1. MgBeZn4Se6 [#156]: GGA-PBEsol (remark: without LO-TO splitting) ω_max(Γ) 526 cm⁻¹
2. Pb3Bi2Te6 [#166]: LDA formation energy from the elements -0.3 eV/atom
3. CsAlS2 [#15], [010] axis strained uniaxially by +1.6%: GGA-PBEsol volume per atom 30 Å3/atom
4. MgAs2O6 [P-31m], -2.4% uniaxial strain along [11-20]: SevenNet-l3i5 (machine-learned potential) strain-induced change in total energy 4.893 meV/atom, σ_uniaxial (tensile > 0) -6.262 GPa
5. ZrTi3Cu4 [P4mm]: GGA-PBEsol lowest zone-centre optic mode frequency (negative when imaginary) 47.74 cm⁻¹, phonon contribution to the basal-plane electrical resistivity at 300 K 19.57 μΩ·cm, phonon resistivity ρ_ph parallel to c at T = 300 K 22.15 μΩ·cm, electron mean free path λ (300 K) 6.042 nm
6. Zr3In [P63/mmc]: r²SCAN lattice parameter along the a axis 6.315 Å, c lattice constant 5.201 Å, density ρ 7.182 g cm⁻³, mean nearest-neighbour (NN) spacing 3.126 Å
7. Y2Rh3Si [R-3m]: OFR2 formation energy from the elements -0.9 eV/atom
8. CsMgSbBr6 [P312]: GGA-PBEsol volume per atom 39 Å3/atom
9. CuGa3P2S2 [#115]: r2SCANh computed lowest direct band-gap energy E_dir 1.711 eV
10. MgAl2TiO6 [R3], -2.4% uniaxial strain along [0001]: GW (G0W0 from HSE06) computed lowest direct band-gap energy E_dir 6.364 eV
11. GaAlSe3 [#9], fixed GaAlS3 cell: ωB97X computed E_g 6.8 eV
12. Cs2CaCdP2 [P-4m2]: PET-OMAD-S (machine-learned potential) Hill shear modulus 14.79 GPa, modulus of elasticity (Hill average) 36.77 GPa, C11 51.27 GPa, C12 15.55 GPa, C13 14.50 GPa, C33 30.30 GPa
13. YAg2Zn2 [#139]: r²SCAN formation energy from the elements -0.2 eV/atom
14. LaInTe2 [R3m]: LDA volume per atom 35 Å3/atom
15. MnCo4Ga3 [#166]: GGA-PBEsol magnetic moment per atom 0.6 Bohr magnetons per atom
16. Co2NiAl [#123], at 3 GPa: BEEF-vdW lowest zone-centre optic mode frequency (negative when imaginary) 183.6 cm⁻¹
17. Sc3AlSi2 [#71], under +3.38% shear between [100] and [010]: LDA DOS within ~0.2 eV of E_F 0.577 states/eV per atom, strain-induced change in total energy 7.254 meV/atom, shearing stress (τ) 3.862 GPa
18. In3BN3P [#156], +1% (11-20) biaxial strain: r²SCAN lattice parameter along the a axis 3.468 Å, c lattice constant 11.63 Å, density ρ 5.921 g cm⁻³, mean nearest-neighbour (NN) spacing 1.996 Å, shortest bond length from In to its first coordination sphere 2.146 Å, longest In bond length in the first coordination shell 2.163 Å
19. ScGaN2 [#160]: r2SCAN+SOC (remark: doubtful: it includes the strain energy of another functional's geometry) formation energy from the elements -1.2 eV/atom
20. Zr3Mg [#47]: HISS (remark: doubtful) mean Fermi velocity ⟨v_F⟩ 2.178 10⁵ m/s
21. Nb3Al5 [#65]: GGA-PBEsol (remark: without LO-TO splitting) ω_max(Γ) 350 cm⁻¹
22. yttrium orthoniobate (YNbO4) [#141], under +1.5% shear between [100] and [001]: B1WC computed E_g 5.5 eV [lab value: YNbO4 (C2/c): optical gap 4.4 eV (at an unstated temperature, from Tauc plots of transmittance, on a single crystal)]
23. tetragonal barium lead oxide, +1% (100) biaxial strain: GGA-PBEsol strain-induced change in total energy 1.835 meV/atom, ⟨σ_∥⟩ (tension positive) 1.849 GPa
24. MoTlOCl4 [#5], -0.75% (100) biaxial strain: r2SCAN+rVV10 largest on-site spin moment 0.467 Bohr magnetons, strain-induced change in total energy 0.423 meV/atom, ⟨σ_∥⟩ (tension positive) -0.386 GPa
25. iridium monoboride (IrB) [#187]: r²SCAN product of resistivity and electron mean free path in the ab plane 8.902 10⁻¹⁶ Ω m², out-of-plane (c-axis) ρλ product 22.07 10⁻¹⁶ Ω m², E − E(P4/nmm) -1.33 meV/atom
26. InAlGa2Se6 [#8]: GGA-PBEsol computed lowest direct band-gap energy E_dir 1.032 eV
27. Ga5AlAs4Sb2 [#25]: GGA-PBEsol (remark: without LO-TO splitting) ω_max(Γ) 344 cm⁻¹
28. Zr6AlGa2N3 [#12]: optB86b-vdW (remark: doubtful: it includes the strain energy of another functional's geometry) formation energy from the elements -1.2 eV/atom
29. Cd4SnSe5 [#139], [110] axis strained uniaxially by -1%: GGA-PBEsol (remark: without LO-TO splitting) ω_max(Γ) 162 cm⁻¹
30. Ti2VC2Si [#156]: GGA-PBEsol formation energy from the elements -0.8 eV/atom
31. CrSnO2 [#194]: LDA magnetic moment per atom 0.7 Bohr magnetons per atom
32. HgZn2CdSSe3 [#8]: BEEF-vdW volume per atom 26 Å3/atom